First-principles data

| Compound | Space group | Case | Functional | Remark | Result | expt. |
|---|---|---|---|---|---|---|
| CuSnF₆ | R-3 | - | WC | doubtful: a missing or small moment may come from starting with too little spin, or none | density of states within about 0.2 eV of the Fermi level 0.879 states/eV per atom; largest spin moment on one atom 0.000 μB | - |
| gamma-CuBr | F-43m | started as zinc blende | PBE+D3(BJ) | - | energy relative to the P63/mmc structure -31.57 meV/atom | - |
| Mg2SiO4 | C2/m | at 7.5 GPa | MACE-MPA-0 (machine-learned potential) | - | volume 10.4 Å³/atom | Mg2SiO4 (Pnma) at ambient pressure: volume 10.37 Å³/atom (295 K, diffraction) |
| baddeleyite-type HfO₂ | - | (001)-plane biaxial strain: +4.5%, cell clamped out of plane | vdW-DF-cx | - | mean electron mass 1.38 m_e | - |
| fluorite-type PbF₂ | - | (111)-plane biaxial strain: +3%, cell clamped out of plane | GW (G0W0@PBE) | - | theoretical smallest direct gap 6.513 eV | unstrained PbF2 (Fm-3m): band gap 5.84 eV (298 K, reflectance) |
| InGa₃Se₂S₂ | P3m1 | (10-10)-plane biaxial strain: +3.6%, cell clamped out of plane | LDA | - | theoretical band gap 0.43 eV | - |
| SnSi₃ | P-4m2 | - | PET-OMat-S (machine-learned potential) | without LO-TO splitting | top optical phonon 445 cm-1 | - |
| tetragonal BaTiO₃ | - | biaxially strained by -3.6% in the (001) plane | PET-MAD-S 1.6 (machine-learned potential) | - | energy relative to the unstrained cell 27.51 meV/atom; mean in-plane stress, positive in tension -8.721 GPa | - |
| ZnCo2Ge | Fm-3m | - | RPBE | - | volume 12.2 Å³/atom | - |
| La₂CoNiSe₆ | R-3 | +3% shear deformation between [1-100] and [0001] | SevenNet-l3i5 (machine-learned potential) | - | energy relative to the unstrained cell 0.835 meV/atom; shear stress 0.421 GPa | - |
| TlAlPAs | Pmm2 | at a pressure of 1 GPa | PET-OMat-S (machine-learned potential) | - | volume 25.3 Å³/atom | - |
| HfZrSe₄ | - | two-dimensional structure, uniaxial Δa/a_0 = +2%, with a the shortest lattice vector | LDA | - | theoretical band gap 0.27 eV | - |
| TiTaN2 | P4/mmm | - | AM05 | - | theoretical band gap 0.00 eV | - |
| Hf₃GeO₈ | Pmm2 | at a pressure of 12 GPa | PBEsol | - | longest distance from Ge to its first shell of neighbours 1.920 Å; change in volume -5.697 % | - |
| ZrTa₂Nb₃N₆ | C2/m | at a pressure of 4 GPa | PBE | - | lattice constant a 13.63 Å; lattice constant b 3.126 Å; lattice constant c 6.272 Å; density 10.39 g/cm³; mean distance to the nearest neighbour 2.192 Å; shortest distance from Ta to its first shell of neighbours 2.179 Å | - |
| Al₂InGaO₆ | R3 | at a pressure of 6 GPa | MACE-MPA-0+D3(BJ) (machine-learned potential) | - | volume 9.6 Å³/atom | - |
| Cs2ClBr | P4/mmm | - | GW (G0W0@LDA) | - | theoretical smallest direct gap 7.002 eV | - |
| MoWN₂ | P3m1 | - | PBEsol | - | volume 10.0 Å³/atom | - |
| In₂Ga₂Al₃P₇ | I-4m2 | -3% axial strain along [001] at fixed cross-section | LDA | - | hole mass (harmonic mean over directions) 0.374 m_e | - |
| AuScSe₂ | P3m1 | biaxially strained by +1.2% in the (11-20) plane | PET-OMAD-S (machine-learned potential) | without LO-TO splitting | top optical phonon 289 cm-1 | - |
| L10 NiFe | P4/mmm | - | EAM (force field) | without LO-TO splitting | top optical phonon 297 cm-1 | - |
| Sn₃Si₂C₃ | Pm | - | PET-MAD-S 1.6 (machine-learned potential) | without LO-TO splitting | top optical phonon 845 cm-1 | - |
| WC-type NbN | - | at a pressure of 9 GPa | PBE | - | volume 10.7 Å³/atom | NbN (P-6m2) at ambient pressure: volume 10.44 Å³/atom (diffraction) |
| Nb₂CN | Pmmm | - | WC | - | density of states within about 0.4 eV of the Fermi level 0.424 states/eV per atom | - |